First-principles data

Within MS2, bismuth oxyselenide (Bi2O2Se) [I4/mmm] (under uniaxial strain of +4.5% in the [001] direction) is found to have a ΔE vs. the undeformed cell of 11.46 meV per atom and a σ (uniaxial, tension positive) of 4.549 GPa.
Within PBEsol, SnSiO4 [P21] is found to have a shortest O–neighbor distance in the first coordination shell of 1.614 angstrom and a longest O–X distance (X = first-shell neighbor) of 1.642 angstrom.
Ni2CoSO6 [R3] was studied in AM05+U (remark: doubtful), where its harmonic average of the effective mass of holes over crystal directions equals 3.457 m₀.
Within PBE, La5Pb3 [P63/mcm] (on the lattice of La5Sn3) is found to have a density of states within about 0.4 eV of the Fermi energy of 1.075 states/eV per atom.
Within HSE06@PBE, GeSi2O6 [C222] (-1.6% biaxial strain in the (001) plane) is found to have a calculated electronic band gap of 6.59 eV.
Within PBEsol, Nb3TaN4 [P3m1] is found to have a formation energy from the elements of -0.92 eV per atom.
Within MACE-MPA-0 (machine-learned potential), SnGe3Se2Te2 [C2/m] is found to have a mean atomic volume of 26.0 A^3/atom.
Sn2W [P6422] was studied in PBE, where its elastic stiffness constant C44 equals 59.32 GPa, its ν_VRH equals 0.283, its polycrystalline longitudinal sound velocity equals 4.317 km s⁻¹, its transverse acoustic velocity vT in polycrystalline form equals 2.373 km s⁻¹ and its elastic-constant Debye temperature TD equals 290.5 K.
Mg3F2Br4 [I4/mmm] (+1.2% (001) biaxial strain) was studied in PBEsol, where its mean atomic volume equals 25.6 A^3/atom.
Within PBEsol, Mo2W3Si10 [Fmmm] (remark: without LO-TO splitting) is found to have a highest-frequency Γ mode without LO–TO splitting of 446 cm⁻¹.
orthorhombic potassium niobate (under uniaxial strain of -1% in the [100] direction) was studied in PBE, where its mean atomic volume equals 13.4 A^3/atom. Measurements on unstrained KNbO3 (Amm2) find a volume of 12.94 Å³/atom (diffraction).
Sn2Ag3Hf3 [P4mm] was studied in PBE, where its density of states within about 0.2 eV of the Fermi energy equals 0.314 states/eV per atom.
BiCuPd2 [P-6m2] was studied in PBEsol, where its density ρ equals 10.70 g/cm³, its mean nearest-neighbour (NN) spacing equals 2.633 angstrom, its lattice parameter a equals 3.998 angstrom, its c equals 5.443 angstrom and its average Bi-site bond length (6 nearest neighbors) equals 2.714 angstrom.
MoGeSi [I4mm] was studied in RPBE (remark: doubtful), where its density of states within about 0.2 eV of the Fermi energy equals 0.147 states/eV per atom.
Within PBE, TaTiPb2O6 [P4/mmm] (fixed Ba2TiTaO6 cell) is found to have a calculated electronic band gap of 0.00 eV.
SnSi4C5 [P3m1] was studied in PET-MAD-S 1.6 (machine-learned potential), where its bulk modulus B0 equals 196 GPa.
Ti2CeSi2Sb [P4mm] was studied in PBE, where its density ρ equals 5.556 g/cm³, its mean nearest-neighbour (NN) spacing equals 2.750 angstrom, its lattice parameter a equals 3.992 angstrom, its c equals 7.760 angstrom and its average distance from the Si site to its first coordination shell equals 2.757 angstrom.
MgCd2STe2 [Imm2] (+3% biaxial strain in the (100) plane, other dimensions held) was studied in PBE, where its ΔE vs. the undeformed cell equals 13.77 meV per atom and its average in-plane stress (σxx + σyy)/2 (tensile > 0) equals 2.335 GPa.
TaWS3Se [P3m1] (-0.5% biaxial strain in the (0001) plane) was studied in LAK, where its density of states within about 0.2 eV of the Fermi energy equals 0.383 states/eV per atom.
ZnNa2O2 [Ibam] was studied in PBE, where its frequency of the lowest Γ-point optical mode (negative values denote imaginary frequencies) equals -69.51 cm⁻¹, its average high-frequency dielectric constant equals 3.627 and its directionally averaged long-wavelength refractive index equals 1.905.
NiCoRuAl3 [P4mm] was studied in PBE, where its density ρ equals 6.617 g/cm³, its mean nearest-neighbour (NN) spacing equals 2.522 angstrom, its lattice parameter a equals 2.958 angstrom, its c equals 8.595 angstrom and its average Ru-site bond length (14 nearest neighbors) equals 2.723 angstrom.
Within LDA, SbRuFe2O6 [R3] is found to have a density of states within about 0.2 eV of the Fermi energy of 0.638 states/eV per atom, a spin polarization near the Fermi level of -41.18 % and a maximum local spin moment of 3.494 μB.
LaMn4Zn8 [I4/mmm] (on the lattice of LaMn4Al8) was studied in PBEsol, where its total magnetic moment per atom equals 0.80 μB/atom.
potassium hexabromorhenate (K2ReBr6) [Fm-3m] (fixed K2ReCl6 cell) was studied in PBE, where its mean nearest-neighbour (NN) spacing equals 2.738 angstrom and its average distance from the Br site to its first coordination shell equals 2.504 angstrom.
Within r²SCAN, a 2D form of Ga2SeS is found to have a formation energy from the elements of -0.73 eV per atom.
Ba2CaMoO6 [I4/m] was studied in PBE, where its calculated smallest valence-to-conduction band gap at the same k-point equals 2.225 eV.
Ti2PbBaO6 [Pmm2] (+3% (100) biaxial strain) was studied in r²SCAN (remark: doubtful: it relaxed to a cell whose proportions differ from the given one's by over 8%), where its average electron effective mass equals 0.83 m₀.
Within PBE, Bi3In5 [I4/mcm] (under uniaxial strain of +0.75% in the [110] direction) is found to have a density of states within about 0.4 eV of the Fermi energy of 0.537 states/eV per atom, a ΔE vs. the undeformed cell of 0.086 meV per atom and a σ (uniaxial, tension positive) of 0.239 GPa.
Within MACE-MPA-0 (machine-learned potential), Ge3Si [P3m1] (-1.2% (0001) biaxial strain) is found to have a mean atomic volume of 22.3 A^3/atom.
Within rVV10, Sn3PtTe8 [P-3m1] is found to have a bulk modulus B0 of 47 GPa.
Within PBEsol, Al8Cu2CoTi [P422] is found to have a density of states within about 0.4 eV of the Fermi energy of 0.467 states/eV per atom.
Within PW91, Ta2PSbS2 [Cm] (+0.75% [010]/[100] shear strain) is found to have a density of states within about 0.2 eV of the Fermi energy of 0.335 states/eV per atom.